Computed values

Task: estimate the SOGGA result for a (110)-oriented Nb3Cr surface (space group Fm-3m) (9.0 Å film).
Answer: work function 4.50 eV

Q: What does HISS give for a (11-20)-oriented La6RhCo2 surface (space group P-31m) (13.9 Å film)?
A: The work function is 2.65 eV.

Task: estimate the DFT (PBEsol) result for a (010)-oriented MnGa2O4 surface (space group C2/m) (4.5 Å film) (remark: not the ground state).
Answer: work function 4.01 eV

Q: What does DFT (PBEsol) give for a (100)-oriented Au2InSn surface (space group Pmmn) (4.2 Å film)?
A: The work function is 4.16 eV.

Q: What does r2SCAN meta-GGA give for a (110)-oriented Ti4Fe surface (space group I4/m) (15.0 Å film)?
A: The work function is 3.82 eV.

Task: estimate the DFT (PBEsol) result for a (10-10)-oriented film of Mg3Sc3Pd2Au (about 12 Å thick (on the ordered crystal's own axes)).
Answer: work function 3.55 eV

Task: estimate the HISS result for a (10-10)-oriented film of Zr6VGa2 (about 13 Å thick (on the ordered crystal's own axes), with Al for the outermost Ga) (remark: doubtful).
Answer: work function 3.75 eV

Task: estimate the DFT-LDA result for a (110)-oriented HfNb2Mo surface (space group P4/mmm) (9.1 Å film).
Answer: work function 4.55 eV

Task: estimate the vdW-DF3-opt1 result for a (010)-oriented MnP-type IrSi surface (4.9 Å film).
Answer: work function 5.21 eV
Experiment gives IrSi (Pnma) a work function of 5.08 eV (photoemission in UHV).

Task: estimate the HSE12s result for a (010)-oriented TiSi surface (space group Cmcm) (4.7 Å film).
Answer: work function 3.56 eV

Task: estimate the r2SCAN meta-GGA result for the (0001) surface of CuZnAs (space group P-3m1) (21.6 Å film).
Answer: work function 5.30 eV

Q: What does HSE06 hybrid DFT give for a (10-10)-oriented FeIrGa surface (space group P-62m) (10.3 Å film) (remark: doubtful)?
A: The work function is 4.80 eV.